HSE06 hybrid DFT predicts that RaMg2(AsO4)2 in R-3, rhombohedral has a calculated Eg of 5.68 eV.
r2SCAN meta-GGA predicts that La5Zn2Te in I4/mcm, tetragonal has a calculated Eg of 0.00 eV.
HSE06 hybrid DFT predicts that AgWSbO6 in P-31c, trigonal has a calculated Eg of 1.87 eV.
HSE06 hybrid DFT gives YbTc2O8 in P-3m1, trigonal a calculated Eg of 0.71 eV.
GW (G0W0 from r2SCAN) predicts that Mg2NiO3 in Immm, orthorhombic has a calculated Eg of 5.12 eV.
HSE06 hybrid DFT gives In7Cl9 in Pa-3 a calculated Eg of 2.71 eV.
HSE06 hybrid DFT predicts that SrCu3O4 in Pm-3n, cubic has a calculated Eg of 2.29 eV.
HSE06 hybrid DFT predicts that Dion–Jacobson RbNdTa2O7 in P4/mmm, tetragonal (remark: 4f levels left out) has a calculated Eg of 3.68 eV. Experiment gives RbNdTa2O7 (phase not stated) a band gap of 4.54 eV (powder).
HSE06 hybrid DFT predicts that AgBi2SnSe5 in Cmc21, orthorhombic has a calculated Eg of 0.00 eV.
r2SCAN meta-GGA predicts that Ti10FeSb5 in I422, tetragonal has a calculated Eg of 0.00 eV.
HSE06 hybrid DFT gives SrSn2Se4 in I222 a calculated Eg of 1.42 eV.
HSE06 hybrid DFT predicts that Ba5Cd2As4O2 in C2/m, monoclinic has a calculated Eg of 0.77 eV.
HSE06 hybrid DFT predicts that SrLaAgTe3 in C2/m has a calculated Eg of 1.24 eV.
HSE06 hybrid DFT gives CsK2AlAs2 in Ibam, orthorhombic a calculated Eg of 1.14 eV.
HSE06 hybrid DFT predicts that Ca8As5I in I-4 has a calculated Eg of 2.22 eV.
HSE06 hybrid DFT predicts that RbBeCl3 in Cmc21, orthorhombic has a calculated Eg of 6.91 eV.
HSE06 hybrid DFT predicts that Cu3Ni3Te8 in R-3m has a calculated Eg of 0.00 eV.
HSE06 hybrid DFT predicts that CrCoSi2 in P21, monoclinic has a calculated Eg of 0.00 eV.
HSE06 hybrid DFT gives Sr3Ga2N4 in Pnna, orthorhombic a calculated Eg of 2.76 eV.
HSE06 hybrid DFT gives CoTe2 in Pa-3, cubic a calculated Eg of 0.00 eV. As measured, CoTe2 (Pnnm) has a band gap of 0 eV (a metal, no gap).
HSE06 hybrid DFT gives AlNb(PO4)2(SO4) in Cc, monoclinic a calculated Eg of 4.36 eV.
r2SCAN meta-GGA predicts that La3Au2Zn2Ge4 in Immm, orthorhombic has a calculated Eg of 0.00 eV.
HSE06 hybrid DFT gives Ag3Se2 in C2/m, monoclinic a calculated Eg of 0.00 eV.
r2SCAN meta-GGA predicts that Pd3B in Imm2, orthorhombic has a calculated Eg of 0.00 eV. When Pd3B (Pnma) is measured, the band gap is 0 eV (metallic, no gap).